DFT-LDA gives Cs3RbRhO4 in Cm (+3.6% shear strain between [010] and [100]) a largest local magnetic moment (spin contribution) of 1.480 μ_B.

HSE06 hybrid DFT predicts that the thallium lithium manganese hydride Tl$_{2}$LiMnH$_{6}$ in #164 (external pressure of 2 GPa) has a largest local magnetic moment (spin contribution) of 1.716 μ_B.

DFT-LDA predicts that the potassium manganese fluoride K$_{2}$MnF$_{4}$ in #69 (lattice parameters set to Rb$_{2}$MnF$_{4}$ values) has a largest local magnetic moment (spin contribution) of 4.791 μ_B. In the lab, unstrained K2MnF4 (phase not stated) shows an ordered moment of 4.54 μB (for Mn, 4.2 K, neutron diffraction).

r2SCAN meta-GGA predicts that the cobalt indium antimonide Co$_{6}$InSb in #123 has a largest local magnetic moment (spin contribution) of 1.781 μ_B.

DFT-LDA predicts that Cr2Al in P-3m1 (spins up-up-down) has a largest local magnetic moment (spin contribution) of 0.000 μ_B. Measurements on Cr2Al (I4/mmm) find an ordered moment of 0.95 μB (for Cr).

PBEsol+SOC gives the vanadium cadmium bromide VCdBr$_{4}$ in #12 (magnetic ordering: UUD) a largest local magnetic moment (spin contribution) of 2.578 μ_B, a largest single-atom μ$_{orb}$ (magnitude) of 0.017 μ_B and a total energy difference ΔE relative to the FM-initialised state of -2.832 meV per V atom.

WC gives rutile VO2 in P42/mnm (spins parallel) (remark: doubtful: differences from other cells or methods may come from unequal k-meshes, smearings or other settings) a largest local magnetic moment (spin contribution) of 0.801 μ_B.

HSE06 hybrid DFT predicts that the lithium gallium manganese oxide LiGaMn$_{2}$O$_{6}$ in #146 (ferromagnetic configuration) has a largest local magnetic moment (spin contribution) of 3.010 μ_B.

PBEsol+U predicts that the yttrium manganese zirconium sulfide Y$_{2}$MnZrS$_{6}$ in #146 (magnetic ordering: UUD) has a largest local magnetic moment (spin contribution) of 4.475 μ_B and an energy relative to the ferromagnetically initialized state of -3.052 meV per Mn atom.

HISS predicts that CrAlF6 in P4/mmm (P4/mmm order with 33% unlike pairs) has a largest local magnetic moment (spin contribution) of 2.545 μ_B.

HSE06 hybrid DFT gives the francium chromium fluoride FrCrF$_{6}$ in #166 (ferromagnetic configuration) a largest local magnetic moment (spin contribution) of 1.130 μ_B.

GGA-PBEsol gives Zn2NiO3 in P-3m1 a largest local magnetic moment (spin contribution) of 1.507 μ_B.

HSE06 hybrid DFT predicts that the cesium manganese iron oxide CsMnFeO$_{6}$ in #149 has a largest local magnetic moment (spin contribution) of 2.885 μ_B.

HSEsol predicts that the iron indium nitride Fe$_{6}$In$_{2}$N in #123 (remark: doubtful: the cells may be in different spin or electronic states, so their differences needn't come from the stated change) has a largest local magnetic moment (spin contribution) of 2.879 μ_B.

DFT-LDA predicts that AsGeNiZr in #129 has a largest local magnetic moment (spin contribution) of 0.000 μ_B.

AM05+U+SOC predicts that the strontium iron niobium oxide Sr$_{2}$FeNbO$_{6}$ in #12 (uniaxial strain ∥ [010]: -1.2%) (remark: not the ground state) has a largest local magnetic moment (spin contribution) of 4.289 μ_B and a largest single-atom μ$_{orb}$ (magnitude) of 0.016 μ_B.

mBJ predicts that Pb2Cu2Cr2TeS5 in Pm has a largest local magnetic moment (spin contribution) of 2.809 μ_B.

rMGGAC gives CuF2 in Cmce (remark: not the ground state) a largest local magnetic moment (spin contribution) of 0.831 μ_B. Experimentally, CuF2 (P21/c) has an ordered moment of 0.75 μB (for Cu, at 1.9 K, by neutron diffraction, on a powder).

HSEsol gives CoSnO3 in R-3 a largest local magnetic moment (spin contribution) of 2.730 μ_B.

r2SCAN meta-GGA gives CoAl2SeO8 in Cmmm (on the lattice of CoAl2TeO8) a largest local magnetic moment (spin contribution) of 0.727 μ_B.

HSE06 hybrid DFT gives Br$_{4}$CsF$_{2}$KV in #119 (lattice parameters set to CsRbVF$_{2}$Br$_{4}$ values) a largest local magnetic moment (spin contribution) of 1.006 μ_B.

HSE06 hybrid DFT gives the potassium chromium fluoride KCrF$_{6}$ in #148 (spiral order, spins rotating in 120° steps) a largest local magnetic moment (spin contribution) of 0.858 μ_B and an energy relative to the ferromagnetically initialized state of 0.338 meV per Cr atom.

MVS predicts that the cesium indium chromium iodide Cs$_{2}$InCrI$_{6}$ in #225 (remark: not the ground state) has a largest local magnetic moment (spin contribution) of 3.385 μ_B.

GGA-PBEsol predicts that the molybdenum fluoride MoF$_{3}$ in #221 has a largest local magnetic moment (spin contribution) of 1.663 μ_B. Experimentally, MoF3 (distorted ReO3 type, R-3c) has an ordered moment of 3 μB (for Mo).

B1WC gives C$_{10}$H$_{14}$FeN$_{4}$O$_{12}$ in #2 (external pressure of 8 GPa) a largest local magnetic moment (spin contribution) of 3.698 μ_B.

DSH gives Cd$_{2}$CoC$_{10}$N$_{4}$O$_{8}$H$_{14}$Cl$_{4}$ in #2 a largest local magnetic moment (spin contribution) of 2.820 μ_B.

rev-vdW-DF2 gives ClI$_{3}$Mo in #186 a largest local magnetic moment (spin contribution) of 1.479 μ_B.

HISS predicts that BaGd2Te3 in C2/m has a largest local magnetic moment (spin contribution) of 7.239 μ_B.

HSE06 hybrid DFT predicts that Sr2IrO4 in P4/mmm (-1% biaxial strain in the (100) plane) has a largest local magnetic moment (spin contribution) of 1.758 μ_B. Experimentally, unstrained Sr2IrO4 (tetragonal layered perovskite, I41/acd) has an ordered moment of 0.208 μB (single crystal, for Ir, 4 K, single-crystal neutron diffraction).

PBEsol+SOC predicts that HoIO$_{4}$Sb$_{2}$ in #123 has a largest local magnetic moment (spin contribution) of 3.697 μ_B and a largest single-atom μ$_{orb}$ (magnitude) of 3.165 μ_B.

WC gives the cesium titanium selenide CsTiSe$_{2}$ in #15 a largest local magnetic moment (spin contribution) of 1.034 μ_B.

MS-B86bl predicts that the cesium lithium chromium fluoride Cs$_{2}$LiCrF$_{6}$ in #164 has a largest local magnetic moment (spin contribution) of 2.856 μ_B.